At the PBE level, a neutral missing silicon atom (next to 4 Co, 3 Ni and 6 Si) in cobalt nickel silicide CoNiSi2 (space group P21, No. 4) (32-atom supercell, referenced to the pure elements) shows a ΔEf of 0.5 eV. At the PET-OMat-S (machine-learned potential) level, intermetallic PtAg3Cu4 (space group R3m, No. 160) shows a Voigt–Reuss–Hill shear modulus of 38.56 GPa, a polycrystalline Young's modulus (Hill) of 105.0 GPa, an elastic constant C11 of 203.4 GPa, an elastic constant C12 of 103.3 GPa, an elastic constant C13 of 83.45 GPa and an elastic constant C33 of 192.1 GPa. According to HSE06, the indium gallium arsenide InGaAs2 (space group P3m1, No. 156) has a computed bandgap of 0.5 eV. Experimentally, Ga0.5In0.5As (alloy) has a band gap of 0.8 eV (polycrystal, 100 K, direct, n = 5e16 to 2.5e18 cm-3, photoconductivity). According to PBE, a (111)-oriented surface of potassium tungsten chloride K2WCl6 (space group Fm-3m, No. 225) (5.8-Å-thick slab) has a density of states within about 0.2 eV of the Fermi energy of 1.373 states/eV per atom. According to rSCAN, a neutral missing nitrogen atom (site 1 of 2) in BN (space group P-6m2, No. 187) (48-atom supercell, B-rich conditions) (remark: doubtful: it includes the strain energy of another functional's geometry) has a ΔEf of 5.5 eV. At the optB88-vdW level, a sheet of PtS2 (space group P-3m1) (1 layer) shows a computed minimum direct energy gap of 1.936 eV. According to LDA, the aluminum arsenide AlAs (space group Cmc21, No. 36) (remark: doubtful) has a volume of 22 Å³ per atom. When AlAs (F-43m) is measured, the volume is 22.67 Å³/atom (diffraction). At the PBE level, a (100)-oriented surface of calcium cadmium fluoride CaCdF4 (space group Pmmn, No. 59) (7.8-Å-thick slab) shows an ionization potential of 7.1 eV. According to Tersoff (force field), SiC(100) surface (space group Pmma, No. 51) (4.5-Å-thick slab) has a surface energy per unit area of 1.6 J/m^2. Experimentally, SiC (phase not stated) has a mean surface energy of 2.8 J/m² (ceramic). At the optB88-vdW level, the lead cadmium selenide PbCd4Se5 (space group Imm2, No. 44) shows a harmonic mean of the directional hole effective masses of 2.094 mₑ. According to HSE06, the (10-10) surface of wurtzite HgS (space group P63mc) (14.4 Å film) has an ionization potential of 6.1 eV. Measurements on HgS (phase not stated) find an ionisation energy of 5.9 eV (photoelectric threshold). At the PET-OMat-S (machine-learned potential) level, a neutral Pt vacancy in Janus PtSSe (space group P3m1) (27-atom cell, from the pure elements) (remark: doubtful: it includes the strain energy of another functional's geometry) shows a ΔEf of 2.2 eV. According to PBEsol, a (101)-oriented surface of potassium iron arsenide KFe2As2 (space group I4/mmm, No. 139) (3.6-Å-thick slab) has a density of states within about 0.2 eV of the Fermi energy of 0.665 states/eV per atom, a spin polarisation near the Fermi level of -75.17 % and a largest local spin magnetic moment μ_spin of 2.376 μB. At the PBEsol level, a chlorine substitutional on selenium (4-fold site) in monoclinic Ni3Se4 (1-in-16 replacement) shows a density of states within about 0.4 eV of the Fermi energy of 0.618 states/eV per atom. At the PBEsol level, a lead substitutional on indium in intermetallic LaPd2In (space group P63/mmc, No. 194) (1-in-8 replacement) shows a density of states within about 0.4 eV of the Fermi energy of 0.544 states/eV per atom. According to SevenNet-0+D3(BJ) (machine-learned potential), a neutral lithium interstitial defect in SbSI (space group Pnma, No. 62) (24-atom supercell, referenced to the pure elements) has a ΔEf of -1.7 eV.